Calculated properties

In3Te2S (space group P-3m1), +0.75% biaxial strain in the (0001) plane; r2SCAN meta-GGA; volume: 28 Å³/atom
Ba2BiTaO6 (space group No. 38); MACE-MPA-0 (machine-learned potential); volume: 17 Å³/atom
LuBi2O4Cl (space group P4/mmm); DFT (PBE); volume: 17 Å³/atom; vs experimental value: volume = 16.18 Å³/atom (diffraction)
GaB7N8 (space group No. 44); rev-vdW-DF2; calculated lowest direct bandgap: 1.784 eV